BaSrPdAg3Ga4 in I212121; PET-MAD-S 1.6 (machine-learned potential); volume 22.1 Å^3/atom
orthorhombic Pb2S3Sn in No. 59, (010) facet, film thickness 18.6 Å; HISS; theoretical Eg 1.79 eV
KMnF4 in P21/c, (010) surface, 7.7 Å film; PBEsol+U; electron affinity χ 3.75 eV
RuPtNi2 in P4/mmm; DFT-PBEsol; theoretical Eg 0.00 eV
rhombohedral AgBiSn in No. 166, (11-20) facet, film thickness 9.0 Å; DFT-HSE06; vacuum work function 4.45 eV
orthorhombic IrTe3Y4 in No. 65, substitutional lanthanum impurity at the yttrium site (LaY) (next to 2 Ir and 4 Te), 1-in-16 replacement; DFT-r2SCAN; substitution energy -0.38 eV
cubic Ge6Lu4Ru7 in No. 229, neutral lutetium monovacancy (VLu), calculated in a cell of 34 atoms; DFT-HSE06; DOS near EF (about ±0.4 eV) 0.481 states/eV per atom
LaSi in Cmcm; DFT-HSE06; theoretical Eg 0.00 eV; vs experiment: LaSi (Pnma): band gap = 0 eV (a metal, no gap)
zircon-type ScVO4 in I41/amd; DFT-HSE06; theoretical largest Eg near the Fermi energy 4.252 eV; theoretical HOMO-LUMO energy gap ΔEHL 4.252 eV; vs experiment: optical gap = 3.49 eV (77 K, lowest band of the luminescence excitation spectrum)
tetragonal NbTaTi in No. 107, (100) facet, film thickness 8.2 Å; DFT-r2SCAN; average distance from each atom to its closest neighbor 2.744 Å; slab thickness between the outermost nuclei 6.409 Å; shortest interatomic contact 2.693 Å
tetragonal ordered FeSi0.5Ge0.5 in No. 123; SCAN (remark: doubtful); DOS near EF (about ±0.4 eV) 0.298 states/eV per atom
ZrTiSe2Te2 in P2/m; r2SCAN+SOC (remark: doubtful: it includes the strain energy of another functional's geometry); enthalpy of formation -1.17 eV atom⁻¹
monoclinic As2Cs2In2O in No. 12; MACE-MPA-0 (machine-learned potential); volume 30.6 Å^3/atom
SnSi3Ge4 in Fmm2, Bi substituting for Sn, 1 in 4; MS1 (remark: doubtful: it includes the strain energy of another functional's geometry); substitution energy 1.10 eV
monoclinic Au7BaPd5 in No. 5; r2SCAN+SOC; DOS near EF (about ±0.4 eV) 0.470 states/eV per atom
hexagonal BiFS in No. 186, neutral fluorine monovacancy (VF), 24-atom simulation cell, with respect to the elemental phases; SevenNet-0 (machine-learned potential); defect formation enthalpy ΔHf 3.41 eV